Computed values

Calculations on Ge4SSe3 (Cc) with HSE06@PBE yield a theoretical band gap of 1.4 eV. Experiment gives GeS0.25Se0.75 (alloy, Pnma) a band gap of 1.27 eV (nanostructure, diffuse reflectance).
With DFT (PBE), we obtain for HgTe₂Zn (P3m1) a volume of 33 Å³ per atom.
With DFT (PBE), we obtain for L10 PdZn (remark: without LO-TO splitting) a highest zone-center phonon frequency of 173 cm⁻¹.
Calculations on GaIn₃P₄ (Pmmm) (at 3 GPa) with PBE+D3(BJ) (remark: doubtful) yield a density of states within about 0.2 eV of the Fermi level of 0.372 states/eV per atom.
With DFT (PBEsol), we obtain for wurtzite BeO (P63mc) (+1.6% uniaxial strain along [0001]) a mean transverse strain of -0.236 %.
Calculations on Hf2RuNb2N5 (R3m) with DFT (PBEsol) yield a density of 11.16 g/cm³, a mean distance to the nearest neighbour of 2.175 Å, a lattice constant a of 3.160 Å, a lattice constant c of 36.85 Å and a mean distance from the Ru site to its 6 nearest neighbours of 2.131 Å.
Calculations on 2H-tungsten diselenide with optB86b-vdW yield a volume of 21 Å³ per atom. Experiment gives it a volume of 20.15 Å³/atom (diffraction).
With MACE-MPA-0 (machine-learned potential), we obtain for PdPtRu₂Si₂ (P-6m2) a volume of 14 Å³ per atom.
With r2SCAN0, we obtain for Tl₂SnCl₆ (thallium hexachlorostannate) (Fm-3m) a theoretical smallest direct gap of 4.744 eV.
Calculations on As₆GaIn₅ (Cm) with DFT (PBEsol) yield a volume of 28 Å³ per atom.
Calculations on PbSe₆SnTi₂ (P4/mmm) with LAK (remark: doubtful) yield a density of states within about 0.2 eV of the Fermi level of 0.325 states/eV per atom.
With GFN1-xTB (tight binding), we obtain for δ′-Ti2N (I41/amd) (-0.75% biaxial strain in the (001) plane) an energy relative to the unstrained cell of 0.780 meV/atom and a mean in-plane stress, positive in tension of -1.685 GPa.